DFT results

[hybrid DFT (HSE06)] La5Ag4 (C2/m), (010) surface, 8.0 Å film: near-Fermi-level density of states (DOS, window half-width ≈ 0.2 eV) = 0.890 states/eV per atom
[DFT (r2SCAN)] Sr2MgGa3Sn4 (C222), substitutional Sb impurity at the Sn site (SbSn) (site 1 of 3), 1 out of 12: a = 7.189 Å, unit-cell parameter b = 6.995 Å, lattice constant c = 10.70 Å, ⟨dNN⟩ (dopant site, 4-fold coordination) = 2.860 Å, relative variation of the volume per atom = 0.298 %
[PET-OMat-S (machine-learned potential)] Y4AsPSe2 (P2/m), neutral Y vacancy (next to 1 As, 2 P and 3 Se), 32-atom cell, from the pure elements: formation enthalpy = 2.68 eV
[MS0] B5P2AsSb2 (R3m), (11-20) surface, 3.4 Å film (remark: doubtful: it includes the strain energy of another functional's geometry): surface energy σ = 0.91 J/m2
[DFT (r2SCAN)] Co2Pd2Ni3 (Imm2), (100) surface, 5.1 Å film: surface energy σ = 2.10 J/m2
[PET-MAD-S 1.6 (machine-learned potential)] NiAs-type AuSn, substitutional Be impurity at the Au site (BeAu), 1 out of 16: substitutional energy = 0.73 eV
[DFT (LDA)] chalcopyrite AIS: calculated VBM–CBM gap = 0.18 eV [experimental value: band gap = 1.87 eV (chalcopyrite, direct)]
[MACE-MPA-0+D3(BJ) (machine-learned potential)] GaAlInN3 (Cc): G_VRH = 87.19 GPa, polycrystalline Young's modulus (Hill) = 223.5 GPa, maximum zone-centre vibrational frequency of the computational cell = 703.0 1/cm, ΔE_mix vs. Cc GaAl2N3 and Cc GaIn2N3 = 3.868 meV atom⁻¹, νH = 0.282, estimated Vickers hardness (empirical correlation) = 13.16 GPa
[DFT (r2SCAN)] FePtNi2 (P4/mmm), Cu substituting for Fe, 1 in 8: a = 3.653 Å, lattice constant c = 3.664 Å, ⟨dNN⟩ (dopant site, 12-fold coordination) = 2.600 Å, relative variation of the volume per atom = -0.262 %
[PET-OMat-S (machine-learned potential)] MnCo2Ge (Fm-3m), Be substituting for Mn, 1 in 8: substitutional energy = 0.03 eV
[DFT-PBEsol] Ca2CuO3 (Immm): volume = 12.3 Å³ per atom [experimental value: volume = 12.56 Å³/atom (diffraction)]
[WC] Fe2Ni7 (P-31m): near-Fermi-level density of states (DOS, window half-width ≈ 0.2 eV) = 0.992 states/eV per atom, spin polarization ratio near the Fermi energy = -67.28 %, largest local spin magnetic moment μ_spin = 2.634 μ_B
[MACE-MPA-0 (machine-learned potential)] W2Co4NiPt (Cmmm): ΔE_mix vs. P4/mmm WCo2Pt and P4/mmm WCo2Ni = 0.050 meV atom⁻¹
[SevenNet-0+D3(BJ) (machine-learned potential)] CaSn2O3 (Pnma), ultrathin sheet, 1-layer: ΔHf = -1.90 eV per atom
[r2SCANh] NiMoF6 (R-3): calculated electronic gap between occupied and empty levels = 1.705 eV, largest local spin magnetic moment μ_spin = 1.778 μ_B
[MACE-MPA-0 (machine-learned potential)] Ni3Sn (Pmmn), (001) facet, 4.5 Å thick layer: surface energy σ = 1.21 J/m2